* Sn2Ge3S2Te3 [No. 8], uniaxial strain ∥ [010]: -1.6%: GGA-PBEsol mean atomic volume 25.0 Å³/atom
* BaCaSn2O6 [No. 123]: GGA-PBEsol mean atomic volume 13.5 Å³/atom
* Ti3CN2 [No. 65]: r²SCAN mean atomic volume 9.7 Å³/atom
* InGa4P3As2 [No. 160], (10-10)-plane biaxial strain: +1%: GGA-PBEsol mean atomic volume 22.4 Å³/atom
* Li2GaAlO4 [Pc]: SevenNet-0 (machine-learned potential) mean atomic volume 10.8 Å³/atom
* Hf2VTiO8 [No. 21]: GGA-PBEsol mean atomic volume 12.4 Å³/atom
* LiAuSb [No. 129], (100)-plane biaxial strain: -3%: GGA-PBEsol mean atomic volume 21.1 Å³/atom
* Mg2TiB6 [No. 12]: GGA-PBE mean atomic volume 9.2 Å³/atom
* Fe2Co3Ag3 [No. 99], uniaxial strain ∥ [100]: -1.2%: EAM (force field) mean atomic volume 13.7 Å³/atom
* rock-salt carborundum [No. 225], (001)-plane biaxial strain: +2%: PET-OMat-S (machine-learned potential) mean atomic volume 8.6 Å³/atom [experimental value: unstrained SiC (R3m): volume 10.36 Å³/atom (diffraction)]
* Cd2SnSe2Te [No. 156]: GGA-PBE mean atomic volume 26.6 Å³/atom
* KCuH3 [No. 140], (001)-plane biaxial strain: +1.5%: GGA-PBE mean atomic volume 12.5 Å³/atom
* copper(I) tetrathiophosphate (Cu3PS4) [No. 6]: r²SCAN mean atomic volume 17.4 Å³/atom [experimental value: Cu3PS4 (Pmn21): volume 17.52 Å³/atom (diffraction)]
* ordered Hf0.25Zr0.75S2 [No. 38]: GGA-PBEsol mean atomic volume 19.9 Å³/atom
* Hf3W3C5 [No. 8], (001)-plane biaxial strain: +1%: PET-OMat-S (machine-learned potential) mean atomic volume 12.4 Å³/atom
* In4As3N [No. 215]: LAK mean atomic volume 25.9 Å³/atom
* ordered In0.5Ga0.5P [No. 8], under 1.5 GPa pressure: GGA-PBEsol mean atomic volume 22.2 Å³/atom
* In3Al3As2Sb4 [No. 8], uniaxial strain ∥ [001]: +0.75%: SevenNet-0 (machine-learned potential) mean atomic volume 30.6 Å³/atom
* rock-salt boron monoarsenide: GGA-PBE mean atomic volume 12.3 Å³/atom [experimental value: BAs (F-43m): volume 13.63 Å³/atom (diffraction)]
* lanthanum hexaboride (LaB6) [No. 221]: PET-MAD-S 1.6 (machine-learned potential) mean atomic volume 10.4 Å³/atom [experimental value: volume 10.26 Å³/atom (diffraction)]
* bcc columbium: PET-MAD-S 1.6 (machine-learned potential) mean atomic volume 18.2 Å³/atom [experimental value: volume 17.98 Å³/atom (diffraction)]
* NaYO2 [R-3m]: GGA-PBE mean atomic volume 14.1 Å³/atom [experimental value: NaYO2 (C2/c): volume 13.62 Å³/atom (diffraction)]
* ScInAlN3 [No. 156], uniaxial strain ∥ [11-20]: +1.5%: GGA-PBEsol mean atomic volume 10.8 Å³/atom
* ordered Hf0.5Ti0.5O2 [No. 125], input structure in space group P4/nbm: PW91 mean atomic volume 10.6 Å³/atom